Crystal  Space group  Functional  Result  observed
tetragonal Ba2Sb2Te  #139  r2SCAN+rVV10  CIE 1976 lightness 63; CIE 1976 a* coordinate 19; CIELAB b* (+ yellow, − blue) 12; C* 23  -
Ca2PuO4  Pbam  r²SCAN  magnetic moment per atom 0.0 μ_B/atom  -
triclinic C15H30O4  #1  HSE06  calculated bandgap 6.9 eV  -
monoclinic C2H3KN10O3  #14  r2SCAN+rVV10 shifted to the HSE06 gap  refractive index extrapolated to infinite wavelength 1.75; electronic part of the relative permittivity (εel) 3.05; refractive index at 589 nm 1.79; birefringence in the long-wavelength limit 0.474; birefringence Δn at 589 nm 0.542; Abbe's number 20  -
ScRuIrSi  F-43m  r²SCAN  ratio of absorption cross-section to particle volume for a small sphere suspended in water at wavelengths of 400 to 700 nm 9.9 μm²/μm³; ratio of absorption cross-section to particle volume for a small sphere suspended in water at wavelengths of 700 to 1350 nm 2.1 μm²/μm³  -
tetragonal Mn2TiSn  #123  r²SCAN  N(EF) including spin-orbit coupling 0.67 per eV per atom  -
tetragonal Sc2TiZn  #123  r²SCAN  n(Sc 3d) per atom summed over filled states 2.0; centre of gravity of the occupied Sc 3d states with respect to the Fermi energy -1.13 eV; n(Ti 3d) per atom summed over filled states 2.9; centre of gravity of the occupied Ti 3d states with respect to the Fermi energy -0.76 eV; n(Zn 3d) per atom summed over filled states 9.9; centre of gravity of the occupied Zn 3d states with respect to the Fermi energy -7.12 eV  -
monoclinic K2PuHfTe4  #10  r2SCAN+rVV10  formation energy from the elements -1.2 eV/atom  -
AgHg2GaTe4  I-42m  r2SCAN+rVV10 shifted to the HSE06 gap  calculated offset of the absorption onset above the band gap 0.06 eV; direct absorption onset at α = 10 μm⁻¹ 1.90 eV; direct absorption coefficient at 589 nm 17 per μm; ideal solar conversion efficiency of a 0.5 micron thick PV cell without phonon-assisted absorption 18.7 %  -
rhombohedral Cr2O3  #167  r2SCAN+U  elastic stiffness constant C11 371 GPa; elastic stiffness constant C12 153 GPa; elastic stiffness constant C13 173 GPa; elastic stiffness constant C33 355 GPa; elastic stiffness constant C44 157 GPa; elastic stiffness constant C14 -20.5 GPa  C11 = 374 GPa (single crystal), C12 = 148 GPa (eskolaite, 298 K), C13 = 175 GPa (single crystal), C33 = 362 GPa (single crystal), C44 = 159 GPa (single crystal)
monoclinic Ca2(SO4)(OH)2  #15  r2SCAN shifted to the HSE06 gap  refractive index along the a axis at 589 nm 1.57; nb(589 nm) 1.58; refractive index at 589 nm normal to the ab plane 1.59  -
monoclinic Ag2Sn3Se4  #12  r2SCAN+rVV10  volume 25 A^3/atom  -
rhombohedral Ni2Sb3  #167  r²SCAN  Vzz at the Ni nucleus -1.29 ×10²¹ V/m²; ηQ(Ni) 0.00; Ni NQCC (absolute value) 5.05 MHz; highest-frequency Ni NQR line 2.53 MHz; Vzz at the Sb nucleus 17.0 ×10²¹ V/m²; ηQ(Sb) 0.40  -
tetragonal SrAuZn2Sn  #107  r²SCAN  volume 23 A^3/atom  -
LaYGa  P4/nmm  r²SCAN  μ_0M_s 0.14 T; P(EF) 84 %  -
orthorhombic Mg5AuGa2  #55  r²SCAN  G 23.2 GPa; Young's modulus 61.0 GPa; Poisson's ratio 0.31; ρ_calc 4.94 g cm⁻³; bulk modulus −V(∂P/∂V) 54.1 GPa; universal anisotropy index (5G_V/GR + KV/KR − 6) 0.60  -
monoclinic Ba3SrAg  #8  r²SCAN  Ba 5d PDOS at EF (states/eV/Ba atom) 0.79; Sr 4d PDOS at EF (states/eV/Sr atom) 0.52; Ag 4d PDOS at EF (states/eV/Ag atom) 0.017  -
KTlSr2Br6  R3  r2SCAN+rVV10 shifted to the HSE06 gap  ordinary index no at 589 nm (E ⊥ c) 1.80; refractive index along the c axis at 589 nm 1.78  -
orthorhombic Ta3WIr4  #47  r²SCAN  dNN(Ta–Ir) 2.72 Å; dNN(Ta–W) 2.77 Å; dNN(W–Ir) 2.78 Å  -
hexagonal TmNi2Al3  #191  r²SCAN  ε2 at 0.5 eV excluding the intraband (Drude) term 85; ε2 at 0.75 eV excluding the intraband (Drude) term 59; ε2 at 1 eV excluding the intraband (Drude) term 36; ε2 at 1.25 eV excluding the intraband (Drude) term 22; ε2 at 1.5 eV excluding the intraband (Drude) term 13; ε2 at 2 eV excluding the intraband (Drude) term 12  -
orthorhombic LaIrZn  #62  r²SCAN  N(EF) including spin-orbit coupling 0.50 per eV per atom; cohesive energy per atom with spin-orbit coupling (SOC) 4.56 eV/atom  -
C2H4N6O4  P-1  r2SCAN+rVV10  volume 10 A^3/atom  volume = 10.45 Å³/atom (153 K, diffraction)
MnFe4Zn  P-3m1  r²SCAN  bulk elastic modulus 130 GPa  -
hexagonal Sc2Fe3Ge  #194  r²SCAN  magnetic moment per atom 0.0 μ_B/atom  -
monoclinic Ag7In2Ga2  #12  r²SCAN  density of electronic states at εF 0.30 per eV per atom  -
Bi2TaO5F  Pca21  r²SCAN  n-type DOS effective mass 1.0 m_e; Nc at 300 K 2.6e+19 cm⁻³; splitting between the lowest and second-lowest conduction bands 0.02 eV; hole mass 2.7 m_e; hole density-of-states effective mass 3.4 m_e; effective density of states for holes at T = 300 K 1.6e+20 cm⁻³  -
orthorhombic RhGeTe  #61  r²SCAN  energy above the convex hull 0.0 meV atom⁻¹; cohesive energy of the solid 4.38 eV/atom; ρ_calc 8.45 g cm⁻³; ΔHf (incl. SOC) -0.512 eV/atom  -
rhombohedral BiScSe3  #160  r2SCAN+rVV10 shifted to the HSE06 gap  ordinary index no at 589 nm (E ⊥ c) 4.31; refractive index along the c axis at 589 nm 3.93  -
orthorhombic La2Pd3Si5  #72  r²SCAN  formation energy from the elements -0.9 eV/atom  -
monoclinic La3Y2Co2  #12  r²SCAN  G 18.3 GPa; Young's modulus 46.9 GPa; Poisson's ratio 0.28; ρ_calc 6.00 g cm⁻³; bulk modulus −V(∂P/∂V) 35.6 GPa; universal anisotropy index (5G_V/GR + KV/KR − 6) 0.62  -
CaRh6Bi4  P-6m2  r²SCAN  n(Rh 4d) per atom summed over filled states 8.5; centre of gravity of the occupied Rh 4d states with respect to the Fermi energy -2.31 eV; n(Bi 6s) per atom summed over filled states 1.7; centre of gravity of the occupied Bi 6s states with respect to the Fermi energy -11.90 eV; n(Bi 6p) per atom summed over filled states 3.2; centre of gravity of the occupied Bi 6p states with respect to the Fermi energy -4.08 eV  -
orthorhombic CsMg3ZnAs3  #25  r2SCAN+rVV10 shifted to the HSE06 gap  calculated offset of the absorption onset above the band gap 0.20 eV; direct absorption onset at α = 10 μm⁻¹ 2.82 eV; direct absorption coefficient at 589 nm 2.9 per μm; ideal solar conversion efficiency of a 0.5 micron thick PV cell without phonon-assisted absorption 21.6 %  -